Computed values

Q: What does TPSS give for NaBiTe$_{2}$ [R-3m]?
A: The energy of formation is -0.59 eV/atom.

Task: estimate the rVV10 result for SnHgSe2 [P63mc] (remark: doubtful).
Answer: mean electron mass 0.37 m_e

Task: estimate the r2SCAN result for BeSnAs$_{2}$ [I-42d] (on the lattice of BeSnP2).
Answer: theoretical band gap 0.79 eV

Q: What does PBEsol give for MgZr2Ir3 [P4/mmm]?
A: The volume is 16.7 Å³/atom.

Task: estimate the SevenNet-l3i5 (machine-learned potential) result for MgZnSe2 [R-3m] (-3.6% biaxial strain in the (10-10) plane).
Answer: energy relative to the unstrained cell 13.34 meV/atom and mean in-plane stress, positive in tension -3.941 GPa

Task: estimate the PBEsol result for GaAlNAs [P3m1].
Answer: lowest optical phonon at the zone centre (negative if imaginary) 47.43 cm⁻¹

Q: What does PBEsol+DMFT give for W$_{2}$IrCo [I4/mmm]?
A: The largest lasting moment of a d shell in the paramagnet is 0.099 μB, the largest instantaneous moment of a d shell is 1.453 μB and the mass enhancement of the quasiparticles is 1.128.

Task: estimate the optB86b-vdW result for Zr$_{2}$TiAu [P4/mmm] (-0.8% biaxial strain in the (100) plane).
Answer: density of states within about 0.2 eV of the Fermi level 0.861 states/eV per atom and mean Fermi velocity 2.774 10⁵ m/s

Task: estimate the PBEsol result for In$_{6}$PSb$_{5}$ [P3m1].
Answer: volume 33.0 Å³/atom

Task: estimate the HSE06 result for Ag$_{4}$O$_{3}$ [I4$_{1}$/amd].
Answer: energy of formation 0.10 eV/atom

Experimentally, Mo (Im-3m) has a volume of 15.57 Å³/atom (diffraction).
Q: What does SevenNet-l3i5 (machine-learned potential) give for molybdenum [Fddd]?
A: The volume is 16.0 Å³/atom.

Q: What does PBEsol give for KLiTe [P6$_{3}$/mmc]?
A: The static permittivity is 8.5.

Q: What does r2SCAN give for LiLaS$_{2}$ [I4$_{1}$/amd]?
A: The theoretical smallest direct gap is 2.787 eV.

Task: estimate the MS1 result for KCs$_{2}$F$_{3}$ [I4/mmm].
Answer: energy of formation -2.37 eV/atom

Q: What does PBEsol give for NiAs-type titanium monosulfide (-2.4% biaxial strain in the (10-10) plane, other dimensions held)?
A: The theoretical band gap is 0.00 eV.

Q: What does optB88-vdW give for TiSnPtSe$_{6}$ [P312] (at 1.5 GPa)?
A: The volume is 23.8 Å³/atom.